Computed values

formula	symmetry	system	lab value	theory	remark	result
SnSSe	-	sheet, on the lattice of WSSe	-	PET-OMAD-S (machine-learned potential)	-	lowest q = 0 optical phonon frequency ν_opt (minus sign if imaginary) 75.48 1/cm
AuAgMg₂	Fm-3m, #225	-	-	MACE-MPA-0 (machine-learned potential)	-	lowest q = 0 optical phonon frequency ν_opt (minus sign if imaginary) 71.59 1/cm
zinc-blende Sn₀.₅Ge₀.₅	-	-	-	r²SCAN	-	V/N 28.8 Å^3/atom
SnS	-	freestanding sheet, +0.75% biaxial strain in its plane	-	BLYP	-	ionization potential (IP) 4.22 eV
HfSnS₄	P-3m1, #164	-1% uniaxial strain along [11-20]	-	PET-OMat-S+D3(BJ) (machine-learned potential)	-	V/N 21.9 Å^3/atom
AuCu3-type ScGa₃	-	-	-	MACE-MPA-0 (machine-learned potential)	-	lowest q = 0 optical phonon frequency ν_opt (minus sign if imaginary) 113.7 1/cm
Zr₃VN₄	Pm-3m, #221	-0.5% biaxial strain in the (001) plane	-	GGA-PBE	-	electronic density of states near the Fermi level (within about 0.4 eV) 0.286 states/eV per atom; highest spin moment of any atom 1.655 μ_B; ΔE vs. the undeformed cell 1.122 meV per atom; avg. in-plane stress (+ = tension) -3.029 GPa
ordered In₀.₅Ga₀.₅AlO₃	R3, #146	-1.6% uniaxial strain along [0001]	-	SevenNet-l3i5 (machine-learned potential)	-	V/N 10.0 Å^3/atom
V₂PdNiSi₂	R3m, #160	-	-	PET-OMat-S (machine-learned potential)	-	formation energy -0.04 eV per atom
Co₃Pt₃Al₂	Fmmm, #69	-	-	EAM (force field)	doubtful: it relaxed to a cell whose proportions differ from the given one's by over 8%	G_Hill 61.11 GPa; Young's modulus (Voigt–Reuss–Hill average) 166.2 GPa
Fe₂Co₅Ni	P4/mmm, #123	-	-	GGA-PBEsol	-	V/N 10.6 Å^3/atom
1T-SnSe₂	P-3m1, #164	+1.8% shear strain between [1-100] and [0001]	SnSe2 (P-3m1): electron mass = 0.4 m_e (single crystal, effective mass, n-type, uncertainty 0.2)	rev-vdW-DF2	doubtful: the gap is so narrow that the bands may be inverted	m_e* 0.26 m_0
ferroelectric LiTaO3	R3c	-0.8% uniaxial strain along [0001]	unstrained LiTaO3 (R3c): volume = 10.57 Å³/atom (293 K, diffraction)	PET-OMat-S (machine-learned potential)	-	V/N 10.8 Å^3/atom
Fe₇Pt₈Ni	Cmmm, #65	at 16 GPa	-	GGA-PBE	-	electronic density of states near the Fermi level (within about 0.4 eV) 0.767 states/eV per atom; spin polarization near E_F -28.81 %; highest spin moment of any atom 2.980 μ_B
hcp Mg	P6₃/mmc, #194	-	highest zone-centre phonon = 7.23 THz (hcp, 290 K, Γ3+ mode, from force-constant fit to measured phonon data)	GGA-PBEsol	without LO-TO splitting	ω_max(Γ) 253 1/cm
GaAlNAs	Pmm2, #25	-	-	GGA-PBEsol	-	lattice parameter a 3.497 Å; b-axis lattice constant 3.627 Å; cell parameter along the c axis 5.050 Å; theoretical density 4.814 g/cc; mean NN distance 2.091 Å; minimum first-shell coordination distance d_min of As 2.366 Å